First-principles data

Crystal  Symmetry  System  Method  Remark  Net magnetic moment [μB per atom]  expt.
CsErS₂  R3̄m  -  r2SCAN+SOC  -  0.7  -
Pt₂Ni₉Ge  P4/mmm  -  PBEsol  -  0.3  -
Fe₅Si  P4/mmm  -  MS1  -  1.9  -
MnFeIr₂Co₂Pb₂  P4̄m2  on the lattice of MnFeIr2Co2Ga2  BEEF-vdW  -  1.2  -
HfZr₃Co₄Ni₄In₄  P4̄3m  -  BLYP  -  0.2  -
Co₃Pt₄Cu₅  P3m1  -  r2SCAN  -  0.5  -
CrPd₉Ag₂  P4/mmm  spins alternating (100) planes  PBEsol  doubtful  0.0  -
ScMnSe₃  Pnma  -  PBEsol  -  0.8  -
Ni₅Cu  P6̄m2  +1.5% biaxial strain in the (0001) plane, other dimensions held  r2SCAN  -  0.6  -
KTi₂F₇  Cmmm  -  r2SCAN  -  0.2  -
Mn3Fe4Co  P2/m  -  PBEsol  -  1.7  -
RuNiSi  P4/nmm  on the lattice of PtNiSi  PBEsol  -  0.2  -
Co₃Al₂Si  P3̄m1  -  LDA  -  0.1  -
wolframite-type NiMoO4  P2/c  at 10 GPa  mTASK  -  0.3  -
TiCrAl6  P4/mmm  -  TASK  -  0.3  -
Ru₂Rh₄CoCu  C222  -  r2SCAN  -  0.4  -
WNb₂Cr₂N₅  Imm2  -  HSE06  -  0.5  -
Ba₃Fe₂PbO₉  P3̄m1  -  M06-SX  not the ground state  0.5  -
CoMn₇B₄  Amm2  -  PBEsol  doubtful  0.2  -
MgTaCo4Ga2  P4/mmm  +2.25% uniaxial strain along [110]  OFR2  -  0.2  -
MnFe₅CoGe  Pm  -  r2SCAN  -  2.2  -
Mn₂CoGe  F4̄3m  -  r2SCAN  doubtful: the run may have ended in a false, metastable or unconverged electronic or spin state  2.2  saturation moment per atom 0.7475 μB (polycrystal, 5 K, SQUID)
Tm2O2Se  P-3m1  -  SCAN+rVV10  -  0.8  -
Co2Cu4AgTi  Pmm2  -  r2SCAN  -  0.3  -